DFT results

In experiments on Ca3AsN (Pnma), the volume is 21.59 Å³/atom (diffraction). According to DFT (r2SCAN), orthorhombic Ca<sub>3</sub>AsN has a mean atomic volume of 21 Å³ per atom. At the DFT (r2SCAN) level, MnGe (P4/mmm, tetragonal) shows a mean atomic volume of 15 Å³ per atom. At the DFT (r2SCAN) level, ZnPdY (Pnma, orthorhombic) shows a net spin moment of 0.0 μB/atom. At the r²SCAN+rVV10 level, NiIn8Ga7Sb16 (Fmm2) shows an E<sub>f</sub> of -0.1 eV per atom.